First-principles data

* NbMo2B6 [P6/mmm]: r²SCAN volume 8.9 Å³ per atom
* lithium carbonate (Li2CO3) [Cm]: HSE06 volume 9.4 Å³ per atom; vs lab value: Li2CO3 (C2/c): volume = 9.74 Å³/atom (diffraction)
* Li4I2BrCl [I-4]: r²SCAN+rVV10 volume 26.9 Å³ per atom
* La3Au4InSn2 [P3m1]: r²SCAN volume 26.5 Å³ per atom
* Cs2Cr3ZrO12 [R32]: r²SCAN volume 17.6 Å³ per atom
* YGa3Al4O12 [Pmmn], no spin: r²SCAN volume 9.2 Å³ per atom
* BeB2O4 [Cc], spin polarization neglected: r²SCAN volume 7.1 Å³ per atom
* AgCuF6 [P312]: r²SCAN volume 11.8 Å³ per atom
* RbLuTiO4 [P21/m]: PBE volume 14.5 Å³ per atom
* Tl2ZnBr4 [P21]: r²SCAN+rVV10 volume 31.7 Å³ per atom
* YbU2ON2 [I4/mmm]: r²SCAN volume 14.4 Å³ per atom
* LuAsSe [P4/nmm]: r²SCAN volume 21.1 Å³ per atom
* Rb3Na2Ni2F12 [R3m]: r²SCAN+U volume 15.1 Å³ per atom
* CsCr2OS2 [Pmma]: r²SCAN volume 19.8 Å³ per atom
* RaMnO2 [Cmcm]: r²SCAN+rVV10 volume 17.3 Å³ per atom
* K4(CO3)(O2) [P21/m]: PBEsol volume 18.7 Å³ per atom
* ZrTiPt2Si2 [Pmn21]: r²SCAN volume 15.6 Å³ per atom
* Fe5N [I4/m]: r²SCAN volume 10.9 Å³ per atom
* CsCo2Te2 [I4/mmm]: r²SCAN+rVV10 volume 27.1 Å³ per atom
* Ba2Pd2Sn [Fdd2]: r²SCAN volume 28.5 Å³ per atom
* LaPtAl [P21/c]: r²SCAN volume 22.8 Å³ per atom
* Mg11Bi8 [P-3m1]: r²SCAN+rVV10 volume 28.8 Å³ per atom
* lithium thioantimonate (Li3SbS4) [P-43m]: HSE06 volume 29.1 Å³ per atom
* Rb2MgMnH6 [P-3m1]: r²SCAN volume 15.5 Å³ per atom
* TiCoBe2 [I4/mmm]: r²SCAN volume 10.4 Å³ per atom
* potassium aurate (KAuO2) [Pmmm]: r²SCAN+rVV10 volume 15.4 Å³ per atom; vs lab value: volume = 15.75 Å³/atom (diffraction)
* K2Pt3Sb [P-1]: r²SCAN+rVV10 volume 25.0 Å³ per atom
* Cs5AuTe2 [P4/nmm]: PBE volume 56.3 Å³ per atom
* gallium tantalate (GaTaO4) [I41md]: r²SCAN+rVV10 volume 10.8 Å³ per atom
* cubic perovskite SrTaO3: PBEsol volume 13.0 Å³ per atom
* Pb2CrOsO6 [R-3]: r²SCAN+rVV10 volume 12.0 Å³ per atom
* BaBi2F8 [I222]: PBE volume 15.4 Å³ per atom